| compound | space group | system | functional | remark | result |
|---|---|---|---|---|---|
| V6GeAs | Pm-3 | - | r2SCAN | - | formation energy -0.5 eV per atom |
| VFe | Pm-3m | (110) surface | r2SCAN | on (110), nearest to Fe | energy of H2O's fragments side by side in r2SCAN -2.31 eV |
| Zr-Co-In compound Zr$_2$Co$_2$In | P4/mbm | - | r2SCAN | - | bulk modulus 122 GPa |
| Nd2 S2 Te1 | P$\bar{3}$m1 | neutral S vacancy (VS), S-rich | r2SCAN | - | formation energy 4.3 eV |
| cadmium beryllium telluride (Cd$_3$BeTe$_4$) | P$\bar{4}$3m | - | r2SCAN | - | computed band gap 1.7 eV |
| C16 Si15 W1 | I$\bar{4}$3m | - | r2SCAN | - | shear modulus 179 GPa; Young's modulus 424 GPa |
| cubic hafnium lead nitride Hf3PbN | Pm-3m | - | r2SCAN | - | volume 18 Å³ per atom |
| ordered In$_{0.5}$Al$_{0.5}$P | P$\bar{4}$m2 | (001) face | r2SCAN | - | surface energy 1.1 J/m² |
| Li-Pd-Ga compound Li$_4$Pd$_3$Ga | R3m | (01$\bar{1}$2) face | r2SCAN | - | surface energy 1.0 J/m² |
| lithium copper phosphide (LiCuP) | P4/nmm | - | r2SCAN | - | net magnetic moment 0.0 μB per atom |
| CaNi2Ge2 | I4/mmm | - | r2SCAN+rVV10 | - | computed band gap 0.0 eV |
| iridium tantalum sulfide (IrTa$_9$S$_{20}$) | P$\bar{1}$ | - | r2SCAN+rVV10 | - | shear modulus 31 GPa; Young's modulus 75 GPa |
| clinopyroxene zinc metasilicate | - | - | a hybrid's calculation of manganese's light (HSE06 ΔSCF on r2SCAN+U's structure, scaled to measurement) | - | energy of Mn²⁺'s emission 1.833 eV |
| CdInF5 | C2/c | - | an optimally tuned hybrid (PBE-based) | - | tuned share of exact exchange at short range 42.2 %; spread of the Wannier function that it's tuned on 0.61 Å² |
| As7 Ca8 F8 Mg8 O32 Se1 | C2 | - | r2SCANh | - | density 3.81 g/cm³; energy above competing phases 26 meV/atom |
| Ca2PrPd3 | Cmmm | - | r2SCAN+rVV10 | - | shear modulus 27 GPa; Young's modulus 71 GPa |